Computed values

1. AuTe2I (space group No. 51), +1.5% [001] uniaxial strain: DFT (r2SCAN) total energy per atom referenced to zero strain 0.798 meV atom⁻¹, σ (uniaxial, tension positive) 0.545 GPa
2. ordered MoSe0.5Te1.5 (space group No. 156), -0.5% equibiaxial strain in (0001): rev-vdW-DF2 calculated Eg (direct) 0.857 eV
3. Ga3TeS2, sheet, +3% uniaxial strain in its plane, at right angles to a shortest lattice vector, other dimensions held: HSE06@PBE E_vac − E_CBM 3.92 eV
4. BiSbTe3, freestanding sheet: DFT (PBE) ionization energy 5.20 eV
5. Co3NiGe4 (space group No. 146), -1.6% equibiaxial strain in (0001): BLYP total energy per atom referenced to zero strain 3.744 meV atom⁻¹, mean in-plane stress σ∥ (positive = tensile) -2.686 GPa
6. sodium oxide (space group No. 224), in the unit cell of Ag2O: DFT (r2SCAN) calculated Eg (direct) 1.152 eV
7. ordered W0.75Mo0.25S2 (space group No. 187), -4.5% equibiaxial strain in (0001): PBE0@PBE calculated Eg (direct) 3.288 eV; vs lab value: W0.75Mo0.25S2 (alloy, P63/mmc): band gap = 2.27 eV (1 layer, 300 K, scanning tunnelling spectroscopy)
8. InScN2 (space group P3m1): PET-MAD-S 1.6 (machine-learned potential) single-crystal elastic constant C44 53.73 GPa